Calculated properties

According to HSE06, Al2Zr3O12B2 [R-3, no. 148] has a calculated least direct gap of 5.03 eV and a calculated band gap with spin-orbit coupling of 4.79 eV.

At the r2SCAN with the gap of HSE06, with independent particles level, ScIrS3 [Pnma] shows a highest principal refractive index at 1310 nm of 3.63.

At the r²SCAN level, TaW4TcS12 [Pmmn] shows a calculated Kane energy of the transition across the least direct gap of 0.00 eV.

According to the Bethe-Salpeter equation (on r2SCAN's bands), V2PdZn2O8 [P-1, no. 2] has a binding energy of the lowest singlet exciton by the Bethe-Salpeter equation of 1.108 eV, a separation of the lowest singlet from the first that isn't dark of 754 meV and a height of the lowest singlet exciton above the lowest triplet of 470.7 meV.

At the a fit to the RPA's screening (on r2SCAN's bands) level, Mg2CaSe3 [P-3m1, no. 164] shows an inverse range of the screening of 1.23 Å⁻¹.

At the PET-OMATPES, in a cluster expansion on structures that the potential relaxed and DFT didn't level, RhPdMn2Te2 [P-4m2, no. 115] (pair: Pd Rh) shows a share of antisites at 1000 K by a learned potential's cluster expansion of 50 % and an ordering energy by a learned potential's cluster expansion of 0.0 meV per atom.

According to r2SCAN+rVV10, In2SrP2 [P63/mmc, no. 194] has a lattice thermal conductivity in its best direction at 300 K by the Boltzmann equation in r2SCAN of 8.81 W/(m K).

According to r²SCAN, AlCu5Si [Cm, no. 8] has a density of 7.44 g/cm³, an energy above competing phases of 28 meV/atom, a cohesive energy of 4.08 eV/atom and a states at Fermi level of 0.22 per eV per atom.

At the r²SCAN level, the (40-1) surface of Sc4ZrAu5 [C2/m] shows a surface energy of 1.34 J/m².

At the r2SCAN+U level, LaGdCuTiO6 [P21/m] shows a volume of 12.1 Å³ per atom.

According to r2SCAN+rVV10, the (10-17) surface of Mg2SeS [R-3m] (remark: may be polar) has a surface energy of 0.97 J/m².

Experiment gives ZnO (P63mc) a thermal conductivity of 42 W/(m K) (in the basal plane, 295 K, time-domain thermoreflectance). At the HSE06 level, wurtzite zinc oxide [P63mc, no. 186] (temperature: 300) shows a lattice thermal conductivity in its best direction at 300 K by the Boltzmann equation in HSE06 of 58.54 W/(m K), a mean lattice thermal conductivity with one isotope of each element at 300 K by the Boltzmann equation in HSE06 of 62.91 W/(m K), a share of the heat-carrying phonons' scattering that is by four-phonon collisions at 300 K by the Boltzmann equation in HSE06 of 11.9 %, a free path beyond which half of the heat is carried at 300 K by the Boltzmann equation in HSE06 of 190.4 nm, a lattice thermal conductivity along a at 300 K by the Boltzmann equation in HSE06 of 55.81 W/(m K) and a lattice thermal conductivity along b at 300 K by the Boltzmann equation in HSE06 of 55.81 W/(m K).